Calculated properties

| formula | symmetry | case | functional | atomic volume [Å³/atom] | measured |
|---|---|---|---|---|---|
| L12 Mn₃Ge | Pm3̄m | -1.2% [001] uniaxial strain | CHGNet 0.3.0 (machine-learned potential) | 12 | - |
| paraelectric BaAl₂O₄ | - | - | DFT (PBEsol) | 15 | volume = 14.88 Å³/atom (diffraction) |